[LDA] NiP (Pbca, #61), compare: mixture: DFT-LDA atomic volume = 11.95 Å3/atom, LDA formation energy = -0.564 eV per atom [expt.: volume 12.72 Å³/atom (diffraction)]
[LDA] BiSI (P-3m1), compare: structure: DFT-LDA atomic volume = 30.36 Å3/atom, LDA formation energy = -0.397 eV per atom [expt.: BiSI (Pnma): volume 29.62 Å³/atom (diffraction), formation enthalpy -120 kJ/mol (at 298 K, by electromotive force measurements)]
[LDA] La2N3H3 (C2/m), compare: mixture: DFT-LDA atomic volume = 13.78 Å3/atom, LDA formation energy = -1.046 eV per atom
[LDA] NiP3 (Im-3), compare: mixture: DFT-LDA atomic volume = 14.18 Å3/atom, LDA formation energy = -0.431 eV per atom [expt.: volume 14.92 Å³/atom (diffraction), formation enthalpy -157.8 kJ/mol (298 K, relative to white phosphorus)]
[LDA] FeCoAs (P-62m, #189), compare: mixture: DFT-LDA atomic volume = 11.50 Å3/atom, LDA formation energy = -0.156 eV per atom, maximum local magnetic moment (LDA) = 1.89 Bohr magnetons
[LDA] RaIrAl₄ (Pmma, #51), compare: mixture: DFT-LDA atomic volume = 21.34 Å3/atom, LDA formation energy = -0.484 eV per atom
[LDA] NaHg₂ (P6/mmm, #191), compare: elements: DFT-LDA atomic volume = 21.92 Å3/atom, LDA formation energy = -0.291 eV per atom [expt.: volume 23.58 Å³/atom (diffraction), formation enthalpy -18.7 kcal/mol (298 K)]
[LDA] TiW₄C₅ (P6₃/mmc, #194), compare: mixture: DFT-LDA atomic volume = 9.97 Å3/atom, LDA formation energy = -0.414 eV per atom
[LDA] Cu₁₃Ta₆Nb₆O₃₆ (C2/m, #12), compare: mixture: DFT-LDA atomic volume = 13.21 Å3/atom, LDA formation energy = -2.198 eV per atom, maximum local magnetic moment (LDA) = 0.03 Bohr magnetons
[LDA] CaZrSb₂ (R-3m, #166), compare: mixture: DFT-LDA atomic volume = 26.22 Å3/atom, LDA formation energy = -0.877 eV per atom
[LDA] PbCu₁₅Zn₈GaSn₇S₃₂ (P1, #1), compare: mixture: DFT-LDA atomic volume = 19.06 Å3/atom, LDA formation energy = -0.498 eV per atom
[LDA] CaY₂Al₆ (I4₁/amd, #141), compare: mixture: DFT-LDA atomic volume = 19.52 Å3/atom, LDA formation energy = -0.493 eV per atom
[LDA] CuMg₄O₅ (Pnnm, #58), compare: mixture: DFT-LDA atomic volume = 9.06 Å3/atom, LDA formation energy = -2.556 eV per atom, maximum local magnetic moment (LDA) = 0.30 Bohr magnetons
[LDA] Sr₁₅LaAcHf₁₅O₄₈ (P1, #1), compare: mixture: DFT-LDA atomic volume = 13.34 Å3/atom, LDA formation energy = -3.692 eV per atom
[LDA] Be3ScN3 (P63/mmc), compare: mixture: DFT-LDA atomic volume = 7.82 Å3/atom, LDA formation energy = -1.541 eV per atom
[LDA] PdPtIn₂ (Fm-3m, #225), compare: mixture: DFT-LDA atomic volume = 16.79 Å3/atom, LDA formation energy = -0.489 eV per atom